| formula | symmetry | theory | mean atomic volume [Å³/atom] | measured |
|---|---|---|---|---|
| CrWO4 | C2/m, No. 12 | DFT-HSE06 | 10.4 | - |
| K2SnTe3 | Cmce, No. 64 | DFT-r2SCAN | 37.1 | volume = 36.01 Å³/atom (170 K, diffraction) |